TaMn2Fe6 (R-3, rhombohedral) was studied in DFT (r2SCAN), where its modulus of rigidity equals 60 GPa and its modulus of elasticity equals 159 GPa.
Within the learned potential PET-MAD, at its own relaxed structure and not DFT's, BaBi (C2/m) is found to have a mean atomic volume of the MLFF-optimized structure of 42.31 A^3/atom, a formation energy from a machine learning potential at its own optimized geometries of -1.073 eV/atom and a ML-potential decomposition energy (negative if stable, all structures relaxed with the same potential) of 49 meV atom⁻¹.
Within r²SCAN+rVV10, CuTaO3 (R-3c, rhombohedral) is found to have a computed bandgap of 0.91 eV. Experimentally, it has a band gap of 2.23 eV (powder, diffuse reflectance).
Within r²SCAN+U, Mn3F8 (P2_1/c, monoclinic) is found to have a calculated density of 3.56 g/cm^3 and an energy relative to competing phases of 15 meV atom⁻¹.
InCr2BS6 (C2/m, monoclinic) was studied in r²SCAN+rVV10, where its formation energy per atom equals -0.78 eV/atom.
Ti5Fe6Ga (Cmmm, orthorhombic) (double counting: fixed, bands: pbesol, kelvin: 600) was studied in PBEsol+DMFT at 600 K with a fixed double counting, where its share of the density of states projected onto magnetic ions at the poorer gap edge in dynamical mean-field theory (0 if there is no gap or a wide band sets it) equals 0.00 % and its mean long-time local moment on iron in dynamical mean-field theory equals 0.11 Bohr magnetons.
Sr2La2NbAs5 (Pmc21) (no spin) was studied in DFT (r2SCAN), where its formation energy per atom equals -1.37 eV/atom.
Within r²SCANh, gamma-In2Se3 is found to have a computed bandgap of 2.11 eV. As measured, it has a band gap of 2.0 eV (γ, approximate).